Calculated properties

r2SCAN run on ThGa4 (space group P6/mmm) finished: formation energy = -0.39 eV atom⁻¹
r2SCAN run on TaMoC (space group C2/m, no. 12), single copper impurity atom finished: ΔH_sol(Cu) = 1.91 eV, solution energy of Cu at the solubility limit = 1.91 eV, lattice volume change per dissolved copper atom = -2.6 Å3, ΔH_sol(saturation) − ΔH_sol(elemental reference) = 0.00 eV
r2SCAN run on ThSnN (space group P4/nmm, no. 129) finished: bulk modulus B0 = 77 GPa
r2SCAN run on GdGa2 (space group P6/mmm, no. 191) finished: E(lowest collinear) − E(noncollinear) = 0.0 meV per magnetic atom, noncollinear stabilization energy with the crystal structure held fixed = 0.0 meV per magnetic atom, energy lowering from the most stable planar or collinear to a non-coplanar spin structure = 0.0 meV per magnetic atom, energy gain of the lowest magnetic state found (collinear or noncollinear) over the trial's own order = 0.0 meV per magnetic atom, net moment per magnetic atom from an unconstrained noncollinear calculation = 0.00 μB, magnetisation with non-collinear order allowed = 0.00 T
r²SCAN+rVV10 run on TlGeCl3 (space group R3m) finished: net magnetization = 0.00 μ_B/atom
r2SCAN run on MgTiN2 (space group Fd-3m, no. 227) finished: formation energy = -1.56 eV atom⁻¹
r2SCAN run on LuScTi4Ni8Pd10 (201) surface (space group P4/mmm, no. 123), without spin polarization finished: surface energy γ = 2.14 J/m2
r²SCAN+rVV10 run on CsSeS (space group C2/c, no. 15) finished: mean atomic volume = 36.4 Å³ per atom
r2SCAN run on PbTaSbO6 (0001) surface (space group P312, no. 149) finished: ionisation energy = 5.90 eV
HSE06 run on Mg6GeO8 (space group Fm-3m, no. 225) finished: mean atomic volume = 9.8 Å³ per atom
r2SCAN run on disodium disilicate (space group I4cm, no. 108) finished: mean atomic volume = 15.6 Å³ per atom [observed: Na2Si2O5 (P21/c): volume 13.09 Å³/atom (diffraction)]
r2SCAN run on LaWSbO6 (space group Pna2_1, no. 33) finished: net magnetization = 0.00 μ_B/atom
RPBE run on Tm2Ru2Sn (11-1) surface (space group C2/c, no. 15) finished: RPBE adsorption energy of H = -0.63 eV, NH2 adsorption energy (RPBE) = -0.72 eV, ΔE(*H) − ΔE(*NH2) (GGA-RPBE) = 0.09 eV
HSE06 run on SrCe(AsO4)2 (space group I-4m2, no. 119) finished: calculated direct band gap = 3.09 eV
r2SCAN run on Ca2Rh2In (space group C2/c) finished: density = 5.99 g/cm^3, ΔE vs. competing phases = 14 meV/atom, E_coh = 4.05 eV atom⁻¹, Fermi-level density of states = 0.43 per eV per atom
r2SCAN run on Ba5Ge4S3 (001) surface (space group P2_1/m, no. 11) finished: surface energy γ = 0.34 J/m2
r2SCAN run on magnesium orthogermanate (space group P4_122, no. 91), neutral oxygen vacancy, in the oxygen-rich limit finished: energy of formation = 5.78 eV
r²SCAN+rVV10 run on Co3Bi2S2 (space group I213) finished: bulk modulus B0 = 78 GPa
r2SCAN run on ZnBe2S3 (space group Cmc2_1, no. 36) (remark: no self-trapped carrier was found) finished: self-trapping energy of the hole polaron = 0.00 eV
r²SCAN+rVV10 run on Li6Bi7Te14 (space group R-3, no. 148) finished: net magnetization = 0.00 μ_B/atom
r2SCAN run on Co9Ru9InGaAl16 (space group Pmmm, no. 47) finished: maximum magnetic moment on an individual atom = 0.91 μB, saturation magnetisation μ_0M_s = 0.00 T, abs((N_↑ − N_↓)/(N_↑ + N_↓)) at EF = 0.00 %, energy of the lowest non-ferromagnetic order relative to the ferromagnetic state = -26 meV per magnetic atom
r²SCAN+rVV10 run on CsZr3N4 (space group R-3m, no. 166) finished: bulk modulus B0 = 155 GPa
r2SCAN run on RuSbAs (space group P21/c), (001) surface (remark: on (001), next to Ru) finished: kinetic barrier to dissociation of surface-bound H2 with the r2SCAN meta-GGA = 0.06 eV, r2SCAN transition-state energy for H2 dissociation = -0.55 eV, dissociative chemisorption energy of H2 with fragments on neighbouring sites at the r²SCAN level = -0.57 eV
r2SCAN run on Bi2TeO6 (space group P321) finished: shear modulus of elasticity = 20 GPa, E-modulus = 55 GPa
derived from r²SCAN+rVV10, and from the RPA on the lowest face (on RPBE's orbitals, with r²SCAN+rVV10's relaxation) run on ThZrBi (space group P4/nmm, no. 129) finished: Rice–Thomson ratio μb/γ (b = atomic spacing, γ = RPA surface energy) = 7.7
r2SCAN run on ZnBeTe2 (space group Pmn2_1, no. 31) finished: electronic part of the relative permittivity at the r²SCAN level = 7.25
r2SCAN run on Co3In6Te (space group I4/mmm, no. 139) finished: maximum magnetic moment on an individual atom = 1.25 μB, saturation magnetisation μ_0M_s = 0.00 T, abs((N_↑ − N_↓)/(N_↑ + N_↓)) at EF = 0.00 %, energy of the lowest non-ferromagnetic order relative to the ferromagnetic state = -41 meV per magnetic atom
r²SCAN+rVV10 run on KLa2Te3 (0001) surface (space group P-3m1, no. 164) finished: E_vac − EF = 1.02 eV
r²SCAN+rVV10 run on MgHg2Te3 (space group Cc, no. 9), silver in an interstitial position finished: Ag-induced change in net cell magnetic moment (one atom added) = 0.00 μB
r2SCAN run on CsNb4O10 (space group C2/m, no. 12) finished: shear modulus of elasticity = 22 GPa, E-modulus = 55 GPa
HSE06 run on Sr2Mn2OF6 (space group Fd-3m) finished: calculated direct band gap = 4.05 eV
HSE06 run on Ba4Sr2C9 (space group C2/m, no. 12) finished: calculated Eg = 0.87 eV